First-principles data

Calculations on HfNbCN [C2] with SevenNet-l3i5 (machine-learned potential) yield a formation energy from the elements of -1.12 eV atom⁻¹.
Calculations on antiperovskite Fe$_{3}$PdN with MACE-MPA-0 (machine-learned potential) yield a B$_{0}$ of 143 GPa.
With GGA-PBEsol, we obtain for ordered Sr$_{0.5}$Ca$_{0.5}$SnO$_{3}$ [P4/mmm, No. 123] a B$_{0}$ of 159 GPa.
Calculations on a 2D sheet of TiCl$_{3}$ with HSE yield a total magnetic moment per atom of 0.25 μB per atom.
With GGA-PBE, we obtain for ordered NbW$_{0.5}$Mo$_{0.5}$ [Pmm2, No. 25] a density of states within about 0.2 eV of the Fermi energy of 0.625 states/eV per atom.
With PBEsol+D3(BJ), we obtain for a 2D sheet of BN an average electron effective mass of 0.93 m0.
Calculations on Ca$_{4}$Cr$_{6}$MoO$_{16}$ [Fmm2, No. 42] with r²SCAN yield a largest atomic spin magnetic moment of 2.750 Bohr magnetons.
With revTPSS, we obtain for Hf$_{3}$TaTi$_{2}$N$_{6}$ [C2/m, No. 12] (-1.5% biaxial strain in the (001) plane) a density of states within about 0.4 eV of the Fermi energy of 0.398 states/eV per atom.
Calculations on Pd3HgCd3Sn [Pm] (-2% biaxial strain in the (100) plane) with GGA-PBE (remark: doubtful) yield a ΔE vs. the undeformed cell of 7.317 meV/atom.
As measured, unstrained CuAlCr4S8 (F-43m) has an ordered moment of 2.2 μB (for Cr, 2 K, powder neutron diffraction). Calculations on CuAlCr4S8 [F-43m] (+0.75% biaxial strain in the (001) plane) with GGA-PBEsol yield a largest atomic spin magnetic moment of 3.053 Bohr magnetons.
Calculations on PVO3 [P4mm] (at 5 GPa) with SCAN yield a density of states within about 0.2 eV of the Fermi energy of 0.365 states/eV per atom, a spin polarisation of the electronic states near the Fermi level of 56.88 % and a largest atomic spin magnetic moment of 1.202 Bohr magnetons.
Calculations on HfZrTi2O8 [Cmm2] (+1% uniaxial strain along [100]) with r²SCAN yield a largest Zr–ligand distance in the first coordination shell of 2.103 Å and a mean ε$_{trans}$ of -0.120 %.